{"compound": "Cu₃Te₂Se", "space_group": "P6̄m2", "method": "SevenNet-l3i5 (machine-learned potential)", "softest optical mode frequency at q = 0 (negative if unstable) [1/cm]": -34.20}
{"compound": "ordered Hf₀.₂₅Ti₀.₇₅O₂", "space_group": "P4̄m2", "method": "r²SCAN", "formation enthalpy [eV per atom]": -3.31}
{"compound": "Ba₃HfTi₂O₉", "space_group": "P4/mmm", "system": "-1% uniaxial strain parallel to [001]", "method": "GGA-PBE", "volume per atom [Å³/atom]": 13.6}
{"compound": "Zr3NbO8", "space_group": "Pmm2", "method": "MACE-MPA-0 (machine-learned potential)", "volume per atom [Å³/atom]": 11.5}
{"compound": "WMo", "space_group": "Pmm2", "system": "-2.4% uniaxial strain along [010]", "method": "r²SCAN", "D(E) averaged from about 0.2 eV below to about 0.2 eV above EF [states/eV per atom]": 0.483}
{"compound": "MnCo₃", "space_group": "R3̄m", "method": "GGA-PBE", "magnetization M [μB per atom]": 2.00, "measured": "Co0.75Mn0.25 (alloy, Fm-3m): saturation moment per atom = 0.5 μB (magnetisation)"}
{"compound": "TiCrNbN₃", "space_group": "Imm2", "system": "at 16 gigapascals", "method": "PET-OMat-S (machine-learned potential)", "volume per atom [Å³/atom]": 9.3}
{"compound": "Sr₄MnO₆", "space_group": "R3̄c", "method": "PBE+U", "length of lattice vector a [angstrom]": 9.744, "c lattice constant [angstrom]": 11.98}
{"compound": "CuZr", "space_group": "Pm-3m", "system": "+1.5% biaxial strain in the (111) plane", "method": "revPBE", "magnetization M [μB per atom]": 0.00}
{"compound": "ordered MgSn₀.₅Si₀.₅N₂", "space_group": "C2", "method": "SevenNet-l3i5 (machine-learned potential)", "softest optical mode frequency at q = 0 (negative if unstable) [1/cm]": 112.2}
{"compound": "Ba₂CaReS₆", "space_group": "I4/m", "system": "-2% uniaxial strain parallel to [001]", "method": "GGA-PBEsol", "average lateral strain [%]": 0.722}
{"compound": "CuPt-ordered GaP₀.₅As₀.₅", "method": "WC", "calculated bandgap energy [eV]": 0.97, "measured": "GaP0.5As0.5 (alloy, F-43m): band gap = 2.05 eV"}
{"compound": "Ca6SnO8", "space_group": "Fm-3m", "method": "SevenNet-0 (machine-learned potential)", "remark": "without LO-TO splitting", "maximum zone-center phonon frequency (no LO-TO splitting) [1/cm]": 502}
{"compound": "Fe6PtGe", "space_group": "P4/mmm", "method": "SevenNet-l3i5 (machine-learned potential)", "remark": "doubtful: it relaxed to a cell whose proportions differ from the given one's by over 8%", "C44 [GPa]": 46.61}
{"compound": "hexagonal-diamond Ge", "method": "GGA-PBEsol", "G_VRH [GPa]": 46.31, "Hill-averaged Young's modulus [GPa]": 112.8, "C11 [GPa]": 135.9, "C12 [GPa]": 37.98, "C13 [GPa]": 25.42, "C33 [GPa]": 150.7, "measured": "Ge (Fd-3m): shear modulus = 54.8 GPa; Ge (cubic, Fd-3m): Young's modulus = 130.3 GPa (298 K)"}
{"compound": "cubic perovskite BaTiO₃", "method": "GGA-PBE", "length of lattice vector a [angstrom]": 4.033, "mass density [g/cm³]": 5.902, "average nearest-neighbour interatomic distance [angstrom]": 2.184, "measured": "a = 4.007 Å (diffraction), density = 6 g/cm³ (cubic perovskite, approximate)"}
{"compound": "LaMg2Ge2", "space_group": "P-3m1", "method": "GGA-PBEsol", "D(E) averaged from about 0.2 eV below to about 0.2 eV above EF [states/eV per atom]": 0.541, "polarization-averaged intraband plasma energy [eV]": 4.260, "bare in-plane plasma frequency ωp,ab [eV]": 4.253, "c-axis unscreened plasma energy [eV]": 4.273, "orientation-averaged ρλ product [10⁻¹⁶ Ω m²]": 15.53, "ab-plane ρ × λ [10⁻¹⁶ Ω m²]": 15.36}
{"compound": "MoSi₄C₅", "space_group": "P3m1", "method": "GGA-PBEsol", "length of lattice vector a [angstrom]": 3.087, "c lattice constant [angstrom]": 13.09, "mass density [g/cm³]": 4.124, "average nearest-neighbour interatomic distance [angstrom]": 1.898, "shortest bond length from Mo to its first coordination sphere [angstrom]": 2.007, "longest Mo–neighbour distance in the first coordination sphere [angstrom]": 2.100}
{"compound": "Cd3Zn5S8", "space_group": "P3m1", "method": "Stillinger-Weber (force field)", "C44 [GPa]": 28.60}
{"compound": "DyCoSi", "space_group": "Pnma", "method": "GGA-PBE", "volume per atom [Å³/atom]": 16.5, "measured": "volume = 16.86 Å³/atom (diffraction)"}
{"compound": "InGaAlP₃", "space_group": "Imm2", "system": "(001)-plane biaxial strain: -2%", "method": "GGA-PBE", "length of lattice vector a [angstrom]": 3.910, "unit-cell edge length b [angstrom]": 3.916, "c lattice constant [angstrom]": 17.32, "mass density [g/cm³]": 3.812, "average nearest-neighbour interatomic distance [angstrom]": 2.404, "shortest bond length from Al to its first coordination sphere [angstrom]": 2.374}
{"compound": "TmTbFe₁₇", "space_group": "R3m", "method": "GGA-PBE", "volume per atom [Å³/atom]": 13.3}
{"compound": "ordered AlP₀.₇₅Sb₀.₂₅", "space_group": "R3m", "system": "uniaxial [0001] strain of +2%, laterally clamped", "method": "GGA-PBE", "average nearest-neighbour interatomic distance [angstrom]": 2.440, "shortest bond length from Al to its first coordination sphere [angstrom]": 2.409, "longest Al–neighbour distance in the first coordination sphere [angstrom]": 2.712}
{"compound": "LiC6", "space_group": "P6/mmm", "system": "-3% biaxial strain in the (0001) plane", "method": "GFN1-xTB (tight binding)", "softest optical mode frequency at q = 0 (negative if unstable) [1/cm]": -189.9}
{"compound": "wurtzite AlN", "space_group": "P63mc", "system": "+1.6% biaxial strain in the (10-10) plane", "method": "GW (G0W0 from PBE)", "calculated minimum direct band gap [eV]": 5.487, "measured": "unstrained AlN (P63mc): band gap = 6.02 eV"}
{"compound": "CO2", "space_group": "R32", "method": "GGA-PBE", "softest optical mode frequency at q = 0 (negative if unstable) [1/cm]": -229.2}
{"compound": "PdFe₂", "space_group": "Immm", "method": "EAM (force field)", "remark": "doubtful: it relaxed to a cell whose proportions differ from the given one's by over 8%", "G_VRH [GPa]": 61.09, "Hill-averaged Young's modulus [GPa]": 164.6, "Poisson's ratio (Voigt–Reuss–Hill average)": 0.347, "longitudinal wave velocity of the polycrystalline aggregate [km s⁻¹]": 5.197, "speed of sound (shear waves, polycrystal) [km s⁻¹]": 2.514, "ΘD (elastic) [K]": 362.5}
{"compound": "ordered GaSe₀.₂₅S₀.₇₅", "space_group": "P3m1", "method": "PET-MAD-S 1.6+D3(BJ) (machine-learned potential)", "formation enthalpy [eV per atom]": -0.80}
{"compound": "Mg₃SnSe₂Te₂", "space_group": "Pmmm", "method": "r²SCAN", "formation enthalpy [eV per atom]": -0.91}
{"compound": "Mg₃FeF₈", "space_group": "Cmmm", "system": "+5.4% shear, axes [010] and [100]", "method": "PBEsol+U", "maximum local spin moment [Bohr magnetons]": 3.811}
{"compound": "ordered AuGa₀.₅Al₀.₅S₂", "space_group": "I4̄", "method": "MACE-MPA-0 (machine-learned potential)", "volume per atom [Å³/atom]": 21.5}
{"compound": "CuGaAsCl", "space_group": "Cc", "method": "GGA-PBE", "volume per atom [Å³/atom]": 24.3}